First-principles data

Compound & Symmetry & Theory & Volume [Å³/atom] & measured \\
\hline
BaTiO3 & P21/m & PBEsol & 17.5 & BaTiO3 (R3m): volume 12.84 Å³/atom (diffraction) \\
Ir$_3$Si$_2$Al & P4/mmm & HSE06 & 13.2 & - \\